{"formula": "HfTa2WO10", "sg": "P4", "case": "under an applied pressure of 10 GPa", "xc": "DFT-PBEsol", "volume [Å³/atom]": 12.0}
{"formula": "Fe3Ni2", "sg": "P4/mmm", "xc": "DFT-PBEsol", "volume [Å³/atom]": 10.8}
{"formula": "ZrSnS4", "sg": "P-4m2", "case": "-1% strain applied along the [001] axis", "xc": "DFT-PBEsol", "volume [Å³/atom]": 22.9}
{"formula": "CuHf", "sg": "Pm-3m", "xc": "WC", "volume [Å³/atom]": 16.4}
{"formula": "α-plumbic oxide", "sg": "Pbcn", "case": "under an applied pressure of 8 GPa", "xc": "DFT (r2SCAN)", "volume [Å³/atom]": 12.9, "lab value": "PbO2 (Pbcn) at ambient pressure: volume = 13.49 Å³/atom (diffraction)"}
{"formula": "kesterite Cu2ZnGeTe4", "xc": "PET-OMAD-S (machine-learned potential)", "volume [Å³/atom]": 26.8}
{"formula": "PbB2SnO6", "sg": "R-3", "xc": "DFT (r2SCAN)", "volume [Å³/atom]": 12.1}
{"formula": "RaCr2Bi2", "sg": "I4/mmm", "case": "under an applied pressure of 1 GPa", "xc": "DFT (r2SCAN)", "volume [Å³/atom]": 29.6}
{"formula": "Ba3CaS4", "sg": "Pmma", "xc": "hybrid DFT (HSE06)", "volume [Å³/atom]": 30.7}
{"formula": "LaBiH2I4", "sg": "C2/m", "xc": "r²SCAN+D3(BJ)", "volume [Å³/atom]": 29.2}
{"formula": "MgCdZnSe3", "sg": "P63mc", "case": "under an applied pressure of 6 GPa", "xc": "DFT-PBEsol", "volume [Å³/atom]": 23.2}
{"formula": "Ag2FeCuAs2O8", "sg": "P-4", "xc": "hybrid DFT (HSE06)", "remark": "doubtful: it relaxed to a cell whose proportions differ from the given one's by over 8%", "volume [Å³/atom]": 15.0}
{"formula": "Cu2STe", "sg": "R3m", "xc": "DFT (r2SCAN)", "volume [Å³/atom]": 20.6}
{"formula": "TaTiNb5Pd", "sg": "Immm", "xc": "PET-OMat-S (machine-learned potential)", "volume [Å³/atom]": 17.7}
{"formula": "Cs2La2TeSe3", "sg": "P3m1", "case": "+2% biaxial strain in the (11-20) plane", "xc": "hybrid DFT (HSE06)", "volume [Å³/atom]": 38.9}
{"formula": "C10H5ClO3", "sg": "P-1", "case": "under an applied pressure of 2 GPa", "xc": "rVV10", "volume [Å³/atom]": 9.7, "lab value": "C10H5ClO3 (P-1) at ambient pressure: volume = 11.05 Å³/atom (100 K, diffraction)"}
{"formula": "Mg2Pb2S3Se", "sg": "Cmm2", "xc": "DFT-PBEsol", "volume [Å³/atom]": 29.0}
{"formula": "Na2Sb2TeSe3", "sg": "P1", "xc": "hybrid DFT (HSE06)", "volume [Å³/atom]": 28.9}
{"formula": "K2CdSnI6", "sg": "R3", "case": "(0001) plane strained biaxially by +2%", "xc": "DFT-PBEsol", "volume [Å³/atom]": 41.5}
{"formula": "BaFeRhO6", "sg": "P312", "case": "under an applied pressure of 3 GPa", "xc": "DFT-PBEsol", "remark": "doubtful", "volume [Å³/atom]": 13.3}
{"formula": "AlTaNi2", "sg": "P4/mmm", "xc": "mBEEF", "volume [Å³/atom]": 12.6}
{"formula": "Pb4SnSe3Te2", "sg": "I4mm", "case": "(001) plane strained biaxially by -1%", "xc": "DFT-PBEsol", "volume [Å³/atom]": 29.6}
{"formula": "Zr5Ni2Ag", "sg": "P-4m2", "xc": "SevenNet-0 (machine-learned potential)", "volume [Å³/atom]": 18.8}
{"formula": "CuAlSTe", "sg": "C2", "xc": "DFT (r2SCAN)", "volume [Å³/atom]": 22.6}
{"formula": "Hg6S4SeTe", "sg": "P3m1", "xc": "DFT (LDA)", "volume [Å³/atom]": 26.8}
{"formula": "Ga6AlAsSb6", "sg": "Imm2", "xc": "DFT (r2SCAN)", "volume [Å³/atom]": 27.9}
{"formula": "In2H2FBr3", "sg": "P3m1", "xc": "rev-vdW-DF2", "volume [Å³/atom]": 18.7}
{"formula": "Ca2PbI6", "sg": "P-31m", "xc": "rev-vdW-DF2", "volume [Å³/atom]": 40.9}
{"formula": "gray As", "sg": "R-3m", "case": "+1.5% uniaxial strain along [11-20]", "xc": "rVV10", "volume [Å³/atom]": 23.8, "lab value": "unstrained As (R-3m): volume = 21.53 Å³/atom (diffraction)"}
{"formula": "TlCuSe", "sg": "P63/mmc", "xc": "PET-OMAD-S (machine-learned potential)", "volume [Å³/atom]": 22.8}
{"formula": "NaAgTlPO4", "sg": "I-4", "xc": "hybrid DFT (HSE06)", "volume [Å³/atom]": 15.0}
{"formula": "SnH8", "sg": "I-4m2", "case": "under an applied pressure of 1 GPa", "xc": "r²SCAN+D3(BJ)", "remark": "doubtful: two programs disagree under rev-vdW-DF2", "volume [Å³/atom]": 10.9}